DFT results

Formula	Symmetry	System	Functional	Remark	Formation energy from the elements [eV/atom]	lab value
TaSi2C3	Imm2	-	SevenNet-l3i5 (machine-learned potential)	-	-0.08	-
ordered Hg0.5Zn0.5S	No. 156	-	DFT (LDA)	-	-0.53	-
Eu2Sc2O5	Ima2	-	PBE+U	-	-3.56	-
AlB2N2P	No. 156	-	rev-vdW-DF2	-	-0.72	-
SbB2N3	No. 38	-	rev-vdW-DF2	-	-0.27	-
SnHfSi2O8	No. 3	-	SevenNet-l3i5 (machine-learned potential)	-	-2.44	-
Co5ScSm4Ge5	No. 160	-	DFT-PBE	-	-0.39	-
alpha-AgF2	Pbca	-	PET-MAD-S 1.6 (machine-learned potential)	doubtful: it includes the strain energy of another functional's geometry	-1.31	formation enthalpy = -360 kJ/mol (298 K)
Sn2TiS4Se2	-	two-dimensional structure	DFT-PBE	-	-0.60	-
HfZrNi2Si4	Pm	-	PET-OMat-S (machine-learned potential)	-	-0.58	-
Al3Ga2InAs6	No. 8	-	PBEsol+D3(BJ)	doubtful: it includes the strain energy of another functional's geometry	-0.28	-
InPGe	No. 194	-	DFT-PBE	doubtful: it relaxed to a cell whose proportions differ from the given one's by over 8%	0.30	-
MoZrHf2N4	No. 187	ordered P-6m2 structure with 0% unlike-atom pairs	DFT-PBE	doubtful: it includes the strain energy of another functional's geometry	-1.19	-
ZrTiPt2Si4	Pm	-	PW91	doubtful: it includes the strain energy of another functional's geometry	-0.60	-
Nb2C	No. 227	-	DFT-PBE	doubtful: it includes the strain energy of another functional's geometry	-0.42	Nb2C (phase not stated): formation enthalpy = -45.4 kcal/mol (298 K)
LuScSe3	No. 167	-	DFT-PBE	-	-1.51	-
ordered NiSe0.25Te0.75	No. 99	-	DFT (LDA)	-	-0.11	-
ordered Zr0.5Hf0.5O2	No. 14	-	DFT (r2SCAN)	-	-3.72	-
Sc3InN4	C2/m	-	SevenNet-l3i5 (machine-learned potential)	-	-1.38	-
W3MoS4Te4	Pm	-	MACE-MPA-0 (machine-learned potential)	doubtful: it includes the strain energy of another functional's geometry	-0.40	-
BiSbO2Te2	No. 65	-	RPBE	doubtful: it includes the strain energy of another functional's geometry	-0.42	-
BaSrNb2O6	P4/mmm	-	DFT-PBE	-	-2.84	-
Pt12FeMn3	No. 123	-	PW91	doubtful: it includes the strain energy of another functional's geometry	-0.31	-
ordered Ba0.5Sr0.5F2	No. 129	-	PET-MAD-S 1.6 (machine-learned potential)	-	-4.24	-
Al3Ga3As5Sb	No. 156	-	DFT-PBE	-	-0.34	-
Ba2NbZrO6	P4/mmm	-	DFT-PBE	-	-3.06	-
MoRu	No. 166	-	DFT-PBE	-	0.13	-
TaYO4	No. 115	-	RPBE	doubtful: it includes the strain energy of another functional's geometry	-2.83	TaYO4 (M' monoclinic, P2/c): formation enthalpy = -3.571 eV/atom (powder, 298 K, oxide melt solution calorimetry with literature oxide enthalpies)
RuHfSr2O6	No. 87	-	revPBE	doubtful: it includes the strain energy of another functional's geometry	-2.54	-
CrSbS3	P3m1	-	rev-vdW-DF2	-	-0.36	-
Ti2V3Ge3	No. 193	-	revTPSS	doubtful: it includes the strain energy of another functional's geometry	-0.48	-
ordered InP0.5Sb0.5	No. 115	-	DFT (LDA)	-	-0.11	-